DFT results

LDA predicts that the (010) facet of monoclinic ordered In₀.₅Al₀.₅P₀.₂₅As₀.₇₅ (Cm, no. 8) (10.2 Å film) has an E_vac − E_VBM of 5.35 eV.
HSEsol gives an atomically thin sheet of ordered Sb₂Se₁.₅Te₁.₅ (remark: doubtful) an E_vac − E_VBM of 5.33 eV.
rev-vdW-DF2 gives an atomically thin sheet of rhombohedral ordered In₀.₅Ga₀.₅S (R3m, no. 160) (3 layers) (remark: doubtful) an E_vac − E_VBM of 6.49 eV.
LDA predicts that an atomically thin sheet of 3R-molybdenum(IV) sulfide (R3m, no. 160) (5 layers) (remark: doubtful) has an E_vac − E_VBM of 5.39 eV. When MoS2 (2H monolayer, P63/mmc) is measured, the ionisation energy is 6.02 eV (monolayer, UPS).